orthorhombic Ni2GeO4F2 [Pnma, no. 62]
functional: PBEsol
net magnetization: 0.22 μB per atom

B2 lithium chloride
functional: r2SCAN
mean atomic volume: 17.2 Å³ per atom
experiment: LiCl (Fm-3m): volume = 17.00 Å³/atom (diffraction)

monoclinic ordered WS1.75Te0.25 [Cm, no. 8], uniaxially strained by -0.8% along [100]
functional: HSE06@PBE
calculated Eg: 1.34 eV

fcc titanium
functional: MACE-MPA-0 (machine-learned potential)
Γ-point frequency of the computational cell's topmost phonon branch: 151.5 cm⁻¹

trigonal NiPtCo [P3m1, no. 156]
functional: PBE
remark: doubtful: it includes the strain energy of another functional's geometry
ΔEf: 0.02 eV per atom

monoclinic SnNb2Pb3O9 [Cm, no. 8]
functional: PBEsol
electron effective mass m*: 0.96 mₑ

hexagonal NbSTe [P6_3mc, no. 186]
functional: optB88-vdW
mean atomic volume: 24.3 Å³ per atom

monoclinic Zr3Si3N8 [Pm, no. 6]
functional: PBEsol
avg. NN distance at the Zr site (4 neighbors): 2.027 Å